formula	symmetry	system	method	remark	result	expt.
Zn$_4$Al$_3$GaAs$_4$O$_4$	P1, triclinic	-	HSE06	-	volume 16.6 Å³ per atom	-
Au$_2$SnCuIn$_2$	P$\bar{4}$m2, tetragonal	-	SevenNet-l3i5 (machine-learned potential)	without LO-TO splitting	top zone-centre optical mode 131 cm⁻¹	-
Ca$_2$Ag$_3$	Immm, orthorhombic	same cell size and shape as Ca$_2$Pd$_3$	PBEsol	-	λ$_e$-ph 0.306; electronic mean free path ℓ at 300 K 9.717 nm	-
rhombohedral Ba2AuN	R3m, #160	-	WC	doubtful: it includes the strain energy of another functional's geometry	E$_f$ -0.53 eV/atom	-
Nb2W3Al	R-3m	on the lattice of Nb2V3Al	r²SCAN	-	phonon-limited basal-plane resistivity at 300 K 13.22 μΩ-cm; phonon-limited electrical resistivity ρ$_c$ at 300 K 15.45 μΩ-cm; λ$_e$-ph 0.281; electronic mean free path ℓ at 300 K 9.756 nm	-
MgTiCu$_2$	P4/mmm, tetragonal	-	r²SCAN	-	magnetic moment 0.13 μB per atom	-
CsLiI$_2$	P4/nmm, tetragonal	-	r²SCAN	-	volume 42.1 Å³ per atom	-
Se	P3121	+0.75% shear strain between [11-20] and [0001]	HSE06+D3(BJ)	-	theoretical direct gap E$_g$,dir 1.211 eV	unstrained Se (P3221): smallest direct gap 1.95 eV (at an unstated temperature)
tetragonal silicon disulfide	-	-	PBEsol	-	κ$_l$,avg (300 K) 10.47 W/mK; basal-plane (⊥ c) lattice thermal conductivity at T = 300 K 9.447 W/mK; c-axis phonon thermal conductivity κ$_{ph}$ at T = 300 K 12.53 W/mK; average lattice thermal conductivity of the isotopically pure crystal at 300 K 10.63 W/mK	-
BaSrGe$_4$As$_4$	P2/m, monoclinic	same cell size and shape as BaSrGe$_4$P$_4$	r2SCAN+rVV10	-	lowest ω$_{opt}$(Γ) (< 0 if imaginary) 68.79 cm⁻¹	-
NbVCu8	Cmmm	-	PBEsol	-	compression modulus 172 GPa	-
Ba3AlO	Pm-3m	-	SevenNet-0 (machine-learned potential)	-	G$_H$ 14.15 GPa; Young's modulus (Voigt–Reuss–Hill average) 37.60 GPa; elastic constant C$_{11}$ 55.64 GPa; elastic constant C$_{12}$ 26.85 GPa; elastic constant C$_{44}$ 14.00 GPa; Hill-averaged Poisson ratio 0.328	-
Sr$_3$BN$_3$	P4/mmm, tetragonal	-	r2SCAN0	-	theoretical direct gap E$_g$,dir 2.267 eV	-
Ga$_2$NAs	P3m1, trigonal	-1% (0001) biaxial strain	LDA	-	density of states within about 0.2 eV of the Fermi energy 0.138 states/eV per atom; strain energy per atom 2.264 meV per atom; average in-plane stress (σ$_{xx}$ + σ$_{yy}$)/2 (tensile > 0) -2.194 GPa	-
copper aluminum telluride (CuAlTe$_2$)	Pm, monoclinic	under an applied pressure of 1.5 GPa	r2SCAN+D3(BJ)	-	unit-cell edge length a 4.048 Å; lattice constant b 4.045 Å; c lattice constant 6.043 Å; density 5.802 g/cc; average distance from each atom to its closest neighbor 2.626 Å; smallest first-neighbour distance of aluminum 2.628 Å	CuAlTe2 (chalcopyrite, I-42d) at ambient pressure: density 5.5 g/cm³
Sr$_3$ZnO	Pm$\bar{3}$m, cubic	-	HSE06	-	lowest ω$_{opt}$(Γ) (< 0 if imaginary) 69.76 cm⁻¹	-
InAl$_3$As$_2$Sb$_2$	R3m, rhombohedral	-	r2SCAN+rVV10	doubtful: it includes the strain energy of another functional's geometry	E$_f$ -0.34 eV/atom	-
GeBi$_2$Te$_4$	R$\bar{3}$m, rhombohedral	uniaxial strain ∥ [1$\bar{1}$00]: -3.6%	LDA	-	lowest ω$_{opt}$(Γ) (< 0 if imaginary) 34.32 cm⁻¹	-
Cu$_5$ZnSe	P4/mmm, tetragonal	-	SevenNet-l3i5 (machine-learned potential)	-	elastic constant C$_{44}$ 29.43 GPa; Hill-averaged Poisson ratio 0.365; longitudinal wave velocity of the polycrystalline aggregate 4.181 km/s; polycrystalline shear wave velocity 1.927 km/s; Debye temperature (elastic) 269.0 K	-
ScGeS	P4/nmm, tetragonal	-	MN12-L	-	density of states within about 0.2 eV of the Fermi energy 0.310 states/eV per atom	-
PbNbNO$_2$	I4cm, tetragonal	-	RPA@r2SCAN	-	E$_f$ -1.58 eV/atom	-
RhPt$_2$Zn	Cmmm, orthorhombic	(001) biaxial strain, ε$_∥$ = -4.5%, ε$_⊥$ = 0	LDA	without LO-TO splitting	top zone-centre optical mode 304 cm⁻¹	-
HfTiSi	P-62m	-	LDA	-	density of states within about 0.2 eV of the Fermi energy 0.547 states/eV per atom	-
CsRbPb2I6	Pmn21	-	DSH	-	theoretical band gap E$_g$ 3.75 eV	-